Calculated properties

Crystal  Space group  Case  Method  Volume [Å³ per atom]  expt.
CuIn5S8  #216  -  DFT-HSE06  22.1  -
Li7W5O16  #1  -  r2SCAN+U+rVV10  10.3  -
2H-YCuO2  #194  -  r2SCANh  15.2  -
Ag2CuSbSe4  I-4  -  r2SCAN+rVV10  25.4  -
Ce3Te4  #220  -  DFT-r2SCAN  32.4  -
Ag2GaAlSe4  #82  -  DFT-HSE06  24.9  -
Ti5B6  #65  -  DFT-r2SCAN  10.0  -
SnVO4  #113  -  r2SCAN+U  10.9  -
Ag2GeTe3  #36  -  HSE06+D3  29.7  -
Pb4Hf3TiO12  #6  -  DFT-HSE06  14.0  -
KTi4Se8  #166  -  r2SCAN+rVV10  27.2  -
KAgZrTe3  P21/m  -  r2SCAN+rVV10  30.6  -
CaGaAlSe4  #82  -  DFT-r2SCAN  26.6  -
Sb4AsTe7  #164  -  rev-vdW-DF2  31.5  -
CuTi2O2(PO4)2  #14  -  r2SCAN+U  11.3  -
tetragonal praseodymium vanadate  #141  -  DFT-r2SCAN  14.8  -
manganese(II) carbodiimide  #166  -  DFT-r2SCAN  11.4  -
chalcopyrite cadmium silicon diarsenide  -  -  HSE06+D3  23.0  -
Cd8TeSe7  F-43m  -  DFT-HSE06  29.7  -
Gd3AsS2  #164  -  r2SCAN+rVV10  22.8  -
K2PtO2  #71  -  DFT-r2SCAN  17.2  -
Cu8In  #139  -  DFT-r2SCAN  12.5  -
Y6VO12  #148  -  DFT-r2SCAN  13.1  -
CsNaAg2Te2  #12  -  r2SCAN+rVV10  31.3  -
CsPd4Sb12  #204  -  DFT-r2SCAN  26.1  -
Zn4V2O9  P21  -  DFT-r2SCAN  12.0  volume = 12.17 Å³/atom (diffraction)
Pt3Bi4Te2  #157  -  r2SCAN+rVV10  26.4  -
Sc2IrGa  #47  non-spin-polarized  DFT-r2SCAN  17.6  -
cobalt(II) antimonate  #136  -  DFT-r2SCAN  11.3  volume = 11.14 Å³/atom (diffraction)
ZnGeAsP  #24  -  HSE06+D3  20.6  -
Sc5TeS5  #12  -  DFT-r2SCAN  20.7  -
SrLa8Ir4  C2/m  -  DFT-r2SCAN  35.8  -